## hexagonal NaSnN in No. 186
HSE results
calculated smallest direct gap: 2.10 eV

## cubic Li6Au7Al16 in No. 225, wavelength: 633, thickness: 10
PBEsol, for the best-conducting or the mean polarisation results
remark: above a zero of ε1 at 0.67 eV that is too damped to count
lowest plasmon energy (best-conducting or mean polarization): 15.54 eV

## orthorhombic Li2CoO3 in No. 71
r²SCAN+U results
V/N: 8 Å³ per atom

## LiAuSe in Fddd
r²SCAN+rVV10 results
density: 7.46 g/cm^3
energy above the convex hull of competing phases: 41 meV per atom
E_coh: 3.41 eV per atom

## tetragonal AuCl (gold(I) chloride) in No. 138, carriers: holes
PBEsol, with HSE06's band energies results
μp along the axis of maximum hole mobility, from full matrix elements: 47 cm²/(V s)
μp in the basal plane of a uniaxial (tetragonal, trigonal or hexagonal) crystal: 47 cm²/(V s)
c-axis hole mobility (tetragonal, trigonal or hexagonal crystal): 5 cm²/(V s)
weighted hole mobility μ(m*_DOS/me)^(3/2): 120 cm²/(V s)
hole momentum relaxation time: 16 fs
magnitude of the Seebeck coefficient at a hole concentration of 10¹⁸ cm⁻³ in that model: 610 μV K⁻¹

## monoclinic Sr2UN3Br in No. 14
r²SCAN results
calculated E_gap: 1.2 eV

## LaNbN2S in P4mm
GGA-PBE results
formation energy from the elements: -1.4 eV per atom

## tetragonal TaSiTe in No. 129
GGA-PBEsol results
density: 9.04 g/cm^3
DOS(EF): 0.44 per eV per atom

## cubic CaTe4O12 in No. 204, spin-unpolarized
r²SCAN results
density: 5.46 g/cm^3
E_coh: 3.84 eV per atom
DOS(EF): 0.095 per eV per atom

## orthorhombic NaLuMg(CN2)F4 in No. 62
HSE06, on the structure from r²SCAN, of the electrons alone, at long wavelengths results
birefringence at the HSE06 level: 0.272
index of refraction calculated with HSE06: 1.534

## NdVO4 in P21/c
r²SCAN results
remark: 4f levels left out
calculated smallest direct gap: 3.93 eV
measured: optical gap = 3.26 eV (monazite, 298 K, metastable, recovered after decompression from 12 GPa, optical absorption)

## hexagonal SrAgP in No. 194
r²SCAN results
V/N: 23 Å³ per atom
measured: volume = 23.09 Å³/atom (diffraction)

## trigonal SbPSe3 in No. 143, gap: HSE06, wavelength: 589, thickness: 50
an independent-particle absorption spectrum (r²SCAN, shifted to HSE06's gap) results
calculated blueshift of the optical absorption onset from the electronic band gap: 0.11 eV
refractive index at 589 nm: 3.95
Δn(589 nm): 0.268

## tetragonal Fe3O4 (iron(II,III) oxide) in No. 76
r²SCAN+U results
calculated smallest direct gap: 1.11 eV

## orthorhombic NaGa5Ti2O12 in No. 55
r²SCAN results
calculated Kane energy parameter of the lowest vertical band-to-band transition: 0.00 eV

## tetragonal Ba2TiNbO5S in No. 99, wavelength: 633, thickness: 10
r²SCAN, for the best-conducting or the mean polarisation results
lowest plasmon energy (best-conducting or mean polarization): 1.25 eV